Simulation summary

trigonal NbMo3S7Se (P3m1) (+1% biaxial strain in (0001), no Poisson relaxation) was studied in rev-vdW-DF2 (remark: doubtful), where its electronic density of states near the Fermi level (within about 0.4 eV) equals 0.191 states/eV per atom.
alpha-quartz SiO2 (P3121) was studied in PBEsol, where its volume equals 12.8 Å³/atom. As measured, SiO2 (P3121) has a volume of 12.56 Å³/atom (diffraction).
Within SCAN, orthorhombic TaNb2CN2 (Immm) is found to have an electronic density of states near the Fermi level (within about 0.2 eV) of 0.424 states/eV per atom.
Within PBEsol, orthorhombic CsCaI2Br (Pmmm) (ε_biax = +1% in the (001) plane) is found to have a relative permittivity ε_r (electronic contribution, averaged over directions) of 3.499.
monoclinic Sn2SO5 (C2/m) was studied in MACE-MPA-0 (machine-learned potential), where its volume equals 15.7 Å³/atom.
Within LDA (VWN), sulvanite Cu3NbS4 (P-43m) (+2% axial strain in the [001] direction) is found to have an electron effective mass of 1.15 mₑ.
Within PET-OMat-S (machine-learned potential), hexagonal Hf6NiSb2 (P-62m) (ε_biax = -1% in the (0001) plane) is found to have a volume of 20.6 Å³/atom.
trigonal VWSSe3 (P3m1) was studied in r²SCAN, where its net magnetic moment μ equals 0.16 Bohr magnetons per atom.
Within PBEsol, cubic BaSrMgReO6 (F-43m) (remark: doubtful: it includes the strain energy of another functional's geometry) is found to have a formation energy of -2.56 eV per atom.
monoclinic MgZn5O6 (Cm) (+2.4% axial strain in the [100] direction) was studied in PBE+D3, where its directional harmonic mean hole mass ⟨1/m_h*⟩⁻¹ equals 0.605 mₑ.
cubic MoRu2 (Fd-3m) was studied in r²SCAN, where its electronic density of states near the Fermi level (within about 0.2 eV) equals 1.317 states/eV per atom.
ZnSiO3 (C2/m) was studied in MACE-MPA-0 (machine-learned potential), where its volume equals 9.9 Å³/atom. Experiment gives ZnSiO3 (C2/c) a volume of 11.05 Å³/atom (diffraction).
trigonal HgZn2SeTe2 (P3m1) (ε_biax = +1.5% in the (10-10) plane) was studied in rSCAN, where its calculated band gap equals 0.33 eV.
tetragonal Ba6ZrSnO2 (P4/mmm) (+3% axial strain in the [001] direction) was studied in PET-MAD-S 1.6 (machine-learned potential), where its strain energy equals 3.320 meV/atom and its uniaxial normal stress (compression negative) equals 1.032 GPa.
Within rigid-ion Morse (force field), monoclinic ordered Ge0.25Si0.75O2 (C2) (ε_biax = -2% in the (001) plane) is found to have a volume of 13.8 Å³/atom.
Within PBE+D3(BJ), trigonal ordered WS1.5Te0.5 (P3m1) is found to have a formation energy of -0.69 eV per atom.